Calculated properties

* RbTl2IF2 in P21/m: r2SCAN+rVV10 atomic volume 28.3 Å³ per atom
* Sr6N3ClF2 in P-3m1: r²SCAN atomic volume 20.2 Å³ per atom
* Sc3Zn2Ga in P4/mmm: r²SCAN atomic volume 18.5 Å³ per atom
* CsK3Tl2Br6 in C2/m: r2SCAN+rVV10 atomic volume 37.2 Å³ per atom
* Fe7RhN2 in Fm-3m: r²SCAN atomic volume 11.1 Å³ per atom
* CaCoTe2O8 in Cmmm: r2SCAN+U atomic volume 12.3 Å³ per atom
* WFe2Pt in I-4m2: r²SCAN atomic volume 13.5 Å³ per atom
* Cs2CuCmCl6 in Fm-3m: r2SCAN+rVV10 atomic volume 28.3 Å³ per atom
* MgInCrO4 in P4122: r2SCAN+U atomic volume 11.5 Å³ per atom
* Y2TeS2 in P-3m1: r2SCAN+rVV10 atomic volume 26.3 Å³ per atom
* LaRhPt2 in R-3m: r²SCAN atomic volume 18.9 Å³ per atom
* RbLaCdCl6 in P-31c: r2SCAN+rVV10 atomic volume 32.9 Å³ per atom
* La4CoPd in C2/c: r²SCAN atomic volume 30.3 Å³ per atom
* K3YU2O9 in P-3m1: r²SCAN atomic volume 15.7 Å³ per atom
* Zr8RhPd3 in P4/mmm: r²SCAN atomic volume 19.8 Å³ per atom
* Zr2Ta4Ga3C3 in C2/c: r²SCAN atomic volume 14.9 Å³ per atom
* CsSnI4 in Cmcm: r2SCAN+rVV10 atomic volume 45.5 Å³ per atom
* Rb2CoPu3O12 in P-1: r2SCAN+U atomic volume 15.8 Å³ per atom
* Sc6SbO12 in R-3: r²SCAN atomic volume 11.4 Å³ per atom
* YCu3P2 in C2/m: r²SCAN atomic volume 15.6 Å³ per atom
* Cs2Hg2UCl6 in C2/m: r2SCAN+rVV10 atomic volume 34.1 Å³ per atom
* filled beta-Mn-type Mo3Rh2N: r²SCAN atomic volume 13.0 Å³ per atom
* Ba3NpPu2O9 in P-3m1: r2SCAN+U atomic volume 17.3 Å³ per atom
* La2Pd4AgZn3 in P-4m2: r²SCAN atomic volume 19.6 Å³ per atom
* NiCl2·4H2O in P21/c: r2SCAN+U+rVV10 atomic volume 9.5 Å³ per atom [experiment: volume 10.10 Å³/atom (295 K, diffraction)]
* ZnAlSn2As4 in I-42m: r2SCAN+rVV10 atomic volume 25.9 Å³ per atom
* BiSbPo3 in R3m: r2SCAN+rVV10 atomic volume 35.8 Å³ per atom
* V4MnSi3 in I4/mcm: r²SCAN atomic volume 12.7 Å³ per atom
* KAg2RuBr8 in P-1: r2SCAN+rVV10 atomic volume 28.0 Å³ per atom
* LaRhIrP2 in P4/nmm: r²SCAN atomic volume 17.1 Å³ per atom
* RbPuSnCl6 in P312: r2SCAN+U atomic volume 35.9 Å³ per atom
* Ra2La3Cu2AmO10 in Amm2: r2SCAN+U atomic volume 15.3 Å³ per atom